Q: What does r2SCAN+U+rVV10 give for Ba2CuF6 (Cmce, No. 64)?
A: The V/N is 14.8 Å^3/atom.
When it is measured, the volume is 15.09 Å³/atom (diffraction).

Task: estimate the HSE06 with spin-orbit coupling where it matters, averaged at 300 K, over all directions result for AgIn2AsTe2 (I-4m2, No. 119).
Answer: average hole effective mass (HSE06) 0.36 m₀